First-principles data

| Crystal | Symmetry | Functional | Remark | Result | measured |
|---|---|---|---|---|---|
| tetragonal YPO4(100)/zircon-type HfSiO4(100) junction | - | r2SCAN+rVV10 with HSE06 band edges | - | valence offset (film less substrate) -0.238 eV; conduction offset (film less substrate) 0.343 eV | - |
| cubic CsCl(110) deposited on cubic C(110) | - | r2SCAN+rVV10 | - | work of separation 0.295 J/m²; shortest distance across 3.39 Å; interface dipole -0.526 eV | - |
| film of orthorhombic SrNbO3(010) on rock-salt MgO(100) | - | r2SCAN+rVV10 with HSE06 band edges | this method failed a lab check: a barrier's change between two metals on one substrate | electron barrier 2.59 eV; hole barrier 4.10 eV | - |
| cubic SrCl2(111)/hexagonal MoSe2(0001) junction | - | r2SCAN+rVV10 with HSE06 band edges | - | valence offset (film less substrate) -2.57 eV; conduction offset (film less substrate) 2.68 eV | - |
| La3Ti4O12 | Im-3, no. 204 | r2SCAN, harmonic | - | lowest optical phonon at Γ (negative if imaginary) by r2SCAN 67 cm⁻¹; highest phonon at Γ without the LO shift by r2SCAN 726 cm⁻¹; lowest phonon among the waves that double the cell (negative if imaginary) by r2SCAN 20 cm⁻¹; most imaginary phonon (negative, or 0 if there is none) by r2SCAN 0 cm⁻¹; top of the phonon spectrum by r2SCAN 782 cm⁻¹; mean phonon frequency by r2SCAN 329 cm⁻¹ | - |
| R-3c TeO3(01-12) on P3221 SiO2(10-10) | - | r2SCAN+rVV10 | - | shortest distance across 1.63 Å | - |
| CuMg2AlS4 | Pmn2_1, no. 31 | DFT (r2SCAN) | - | electronic permittivity by r2SCAN 4.72 | - |
| ScZrCo2 | Fm-3m, no. 225 | DFT (r2SCAN) | - | volume 16.0 Å³/atom | - |
| tetragonal Sn(101) deposited on rhombohedral MnTiO3(10-14) | - | r2SCAN+rVV10 | this method failed a lab check: work of separation | work of separation 0.700 J/m² | - |
| cubic BaSe(100) deposited on trigonal BaMg2Sb2(10-11), fit 2 | - | r2SCAN+rVV10 | - | work of separation 0.610 J/m²; shortest distance across 2.63 Å; interface dipole -0.702 eV | - |
| bilayer TaNi2Te2 | - | r2SCAN+rVV10 | - | normal stiffness 49.2 GPa/nm; shear stiffness 16.5 GPa/nm; gap between the layers' outermost nuclei 3.28 Å | - |
| cubic Ta3Al2C(100) deposited on trirutile MgSb2O6(001) | - | r2SCAN+rVV10 | - | shortest distance across 1.80 Å; interface dipole -1.05 eV | - |
| cubic BaF2(110) deposited on hexagonal BN(0001), fit 2 | - | r2SCAN+rVV10 | - | work of separation 0.304 J/m²; shortest distance across 3.06 Å; interface dipole 0.152 eV | - |
| film of orthorhombic Cu3Ge(001) on rhombohedral MgCN2(01-12) | - | r2SCAN+rVV10 with HSE06 band edges | this method failed a lab check: a barrier's change between two metals on one substrate | electron barrier 2.61 eV; hole barrier 2.42 eV | - |
| α-Al2O3 | R-3c | DFT (r2SCAN) | - | bulk modulus 256 GPa | bulk modulus 255 GPa |
| GaSb0.3125As0.6875/In0.0625Al0.8125Ga0.125As on a (001) In0.0625Al0.9375As substrate | - | HSE06 with spin–orbit coupling | - | electron barrier from the first layer into the second 0.185 eV; hole barrier from the first layer into the second 0.901 eV; calculated first layer's gap 0.882 eV; calculated second layer's gap 1.97 eV | - |
| TiO2(112) [I4_1/amd] deposited on spinel MgSc2S4(100), fit 2 | - | r2SCAN+rVV10 | - | work of separation 1.27 J/m²; shortest distance across 2.00 Å; interface dipole -0.783 eV | - |
| Ta3CoB5 | R32, no. 155 | DFT (r2SCAN) | - | bulk modulus 307 GPa | - |
| trigonal CaO2H2(0001)/tetragonal ZrO2(101) junction | - | r2SCAN+rVV10 with HSE06 band edges | - | valence offset (film less substrate) -0.456 eV; conduction offset (film less substrate) -0.00584 eV | - |
| film of tetragonal FePd(100) on cubic SrO(100), fit 2 | - | r2SCAN+rVV10 with HSE06 band edges | this method failed a lab check: a barrier's change between two metals on one substrate | electron barrier 1.85 eV; hole barrier 2.93 eV | - |
| ScZr2Bi | P4/mmm, no. 123 | r2SCAN+rVV10 | - | formation energy -0.32 eV/atom | - |
| GaAs0.5625Sb0.4375/In0.5Ga0.5P on GaAs(001) | - | HSE06 with spin–orbit coupling | - | electron barrier from the first layer into the second 0.0290 eV; hole barrier from the first layer into the second 1.05 eV; calculated first layer's gap 0.866 eV; calculated second layer's gap 1.94 eV | - |
| rock-salt NaI(100)/tetragonal Ca2ZnN2(001) junction | - | r2SCAN+rVV10 with HSE06 band edges | - | valence offset (film less substrate) -3.35 eV; conduction offset (film less substrate) -0.485 eV | - |
| P3121 AlPO4(0001) on P3121 AlAsO4(0001) | - | r2SCAN+rVV10 | - | shortest distance across 1.74 Å | - |